Crystal	Space group	Case	Method	Volume per atom [Å³ per atom]	experiment
PtZrS₂Se₂	C2/m	-	DFT (LDA)	20.1	-
AlN (aluminum nitride)	F4̄3m	(111) plane strained biaxially by -2%	MEAM (force field)	10.2	unstrained AlN (P63mc): volume 10.43 Å³/atom (diffraction)
CuAl₂	I4/mmm	+2% [100] uniaxial strain	EAM (force field)	13.5	unstrained CuAl2 (I4/mcm): volume 14.96 Å³/atom (diffraction)
MgCdZn2Te4	Cm	-	PET-OMAD-S (machine-learned potential)	30.8	-
SnTiSr₂O₆	C2/m	-	SevenNet-0+D3(BJ) (machine-learned potential)	12.7	-
Ba₃GeO₅	I4/mcm	-	rigid-ion Morse (force field)	17.6	-
Ag2InScO4	P-3m1	-	DFT-PBE	14.7	-
VP₂O₇	P2₁/c	(001) plane strained biaxially by -2.4%	PET-OMat-S (machine-learned potential)	13.0	unstrained VP2O7 (P21): volume 12.38 Å³/atom (diffraction)
4H-silicon carbide	-	(112̄0) plane strained biaxially by +0.8%	DFT-PBEsol	10.5	unstrained SiC (R3m): volume 10.35 Å³/atom (diffraction)
SnTiSi₂O₈	P3	under 1.5 GPa	DFT (LDA)	17.1	-
Ni₉CoFeMn	Amm2	-	DFT-PBEsol	10.6	-
Ta6ZrC7	Immm	-	r2SCAN+rVV10	11.3	-
orthorhombic zinc silicon nitride	Pna2₁	(010) plane strained biaxially by -1%	DFT-PBE	10.4	-
CuGaS2	P3m1	-1% biaxial strain in the (0001) plane	PBE+D3	18.8	unstrained CuGaS2 (I-42d): volume 18.72 Å³/atom (diffraction)
Ta2W3Ge2Si8	Fmm2	-	DFT-PBEsol	14.1	-
NbTa₂C₃	Immm	-	MACE-MPA-0 (machine-learned potential)	11.3	-
ordered HfS₀.₅SeTe₀.₅	Cm	-	PBE+D3(BJ)	25.1	-
Mo₂WTiSi₈	I4̄m2	-	PET-OMAD-S (machine-learned potential)	13.4	-
VZr₃Hf₂N₆	C2	+1.5% [010] uniaxial strain	MACE-MPA-0 (machine-learned potential)	11.7	-
NbTa₃HfC₅	I4mm	(100) plane strained biaxially by -0.75%	DFT-PBEsol	11.1	-
V₃Ta₄C₇	R3̄m	-	PET-MAD-S 1.6 (machine-learned potential)	10.2	-
Al₆TaTi	C2/m	(001) plane strained biaxially by -1%	PET-OMat-S (machine-learned potential)	15.7	-
NiCoRuSi₆	P3m1	under 3 GPa	DFT-PBEsol	13.2	-
ScSbSe₂Te	R3m	+0.75% [11̄00] uniaxial strain	DFT (LDA)	25.8	-
Pb₃Cd₅Te₈	Cm	-	PBE+D3	35.0	-
wurtzite boron phosphide	-	-	MS2	11.6	BP (F-43m): volume 11.77 Å³/atom (diffraction)
ordered Sn₀.₅Ge₀.₅N	I4̄2d	-	DFT-PBE	15.1	-
KYZr2O6	P4/mmm	-	DFT-PBE	14.0	-
Al₂Ga₆N₇P	Cm	-	PET-OMat-S (machine-learned potential)	12.4	-
CoAl (cobalt aluminide)	P2₁3	-	PET-MAD-S 1.6 (machine-learned potential)	11.8	-
BiAgMg₂O₄	Pmc2₁	-	DFT-PBE	14.0	-
ordered MgS₀.₂₅Se₀.₇₅	Cc	-	MACE-MPA-0 (machine-learned potential)	26.2	-